Simulation summary

According to B3LYP, CdSc2S4 (space group Fd-3m) has a calculated smallest direct gap of 2.307 eV. As measured, CdSc2S4 (Fd-3m) has a band gap of 2.3 eV (spinel).
At the DFT-PBE level, a free-standing 2D crystal of HfTi2Se5Te (remark: doubtful) shows a workfunction of 5.15 eV.
According to DFT-PBEsol, Mn3PtC (space group P-4m2) has a mean atomic volume of 11.3 A^3/atom.
According to rev-vdW-DF2, ferroelectric orthorhombic hafnia has a reciprocal of the direction-averaged inverse hole effective mass of 1.836 m₀.
According to DFT (r2SCAN), Hf3NbO8 (space group Pm-3m) (-1.5% biaxial strain in the (001) plane) (remark: doubtful: the average over energy may be far from the value at the Fermi level itself, and can even change the other way) has a density of electronic states g(E) within roughly 0.4 eV on either side of the Fermi level of 0.327 states/eV per atom.
At the DFT (r2SCAN) level, RuFe (space group Pm-3m) (remark: doubtful) shows a heat of formation of 0.08 eV atom⁻¹.
According to GFN1-xTB (tight binding), GaP (space group R-3m) has an aggregate shear-wave velocity VS of 3.061 km s⁻¹ and a ΘD (elastic) of 353.6 K. When GaP (F-43m) is measured, the transverse speed of sound is 3.75 km/s. When GaP (cubic, F-43m) is measured, the Debye temperature is 445 K (300 K).
According to HSE06@PBE, Mg2Zn3O5 (space group Cm) (+1% [100] uniaxial strain) has a calculated smallest direct gap of 3.460 eV. In the lab, Zn0.6Mg0.4O (alloy, wurtzite, P63mc) shows an optical gap of 4.35 eV (film, 298 K, direct-gap plot, excitonic edge, barrier layer, optical transmittance).
At the DFT-PBEsol level, Ca6O4SeS (space group P-3m1) shows a theoretical density of 3.478 g cm⁻³, a mean NN distance of 2.505 Å, a length of lattice vector a of 3.581 Å, a unit cell dimension c of 17.86 Å and a first-shell ⟨d⟩ at the Ca site of 2.507 Å.
According to DFT-PBEsol, ScAlN2 (space group Imma) has a heat of formation of -1.62 eV atom⁻¹.
According to PBE+D3(BJ), 1T-hafnium disulphide ((0001) biaxial strain, ε = +1.5%) has a strain perpendicular to the (0001) plane of -0.619 %.
At the DFT-PBEsol level, Ba10InAl10Bi (space group Pmm2) shows a mean atomic volume of 31.2 A^3/atom.
At the CHGNet 0.3.0 (machine-learned potential) level, CoAl3 (space group Pm-3m) (+1.5% [111] uniaxial strain) shows a mean atomic volume of 13.8 A^3/atom.
At the PET-OMat-S (machine-learned potential) level, ZrSn3S8 (space group R-3m) (+0.8% [0001] uniaxial strain) (remark: without LO-TO splitting) shows a top zone-centre optical mode of 311 cm⁻¹.
According to DFT-PBE, 1T-hafnium diselenide (space group P-3m1) ((0001) plane strained biaxially by +3%, remaining dimensions unchanged) has a calculated smallest direct gap of 1.231 eV. As measured, unstrained HfSe2 (1T, P-3m1) has a smallest direct gap of 2.02 eV (reflectivity).
At the rSCAN level, TaVGe2Si2 (space group Cm) (remark: doubtful: it includes the strain energy of another functional's geometry) shows a heat of formation of -0.21 eV atom⁻¹.
According to DFT-PBEsol, RuCo2Pd2Si10 (space group I4mm) (under 12 GPa pressure) has a density of electronic states g(E) within roughly 0.4 eV on either side of the Fermi level of 0.272 states/eV per atom.
According to DFT-PBEsol, a free-standing 2D crystal of WMoTe4 has a length of lattice vector a of 3.410 Å, a b of 6.258 Å, a mean NN distance of 2.720 Å, a vertical distance between the top and bottom atoms of 4.133 Å, a shortest bond length from W to its first coordination sphere of 2.683 Å and a first-shell W bond distance (max.) of 2.832 Å.
At the SevenNet-l3i5 (machine-learned potential) level, Ti2S3Te (space group R-3m) shows a mean atomic volume of 21.7 A^3/atom.
At the WC level, In2BP2As (space group Imm2) shows a calculated smallest direct gap of 0.574 eV.
At the DFT (LDA) level, 10H-silicon carbide (space group P3m1) shows a calculated smallest direct gap of 3.075 eV. As measured, SiC (3C, F-43m) has a smallest direct gap of 6.0 eV (298 K).
According to DFT-PBEsol, Zn3S2Se (space group P3m1) (+2% biaxial strain in the (0001) plane) has a calculated smallest direct gap of 1.415 eV.
At the PBE0@PBE level, a sheet of BiSb3Te6 shows a calculated bandgap energy of 1.69 eV.
At the SevenNet-0 (machine-learned potential) level, Ag2FBr (space group Amm2) (at 4 GPa) (remark: doubtful: it relaxed to a cell whose proportions differ from the given one's by over 8%) shows a mean atomic volume of 17.8 A^3/atom.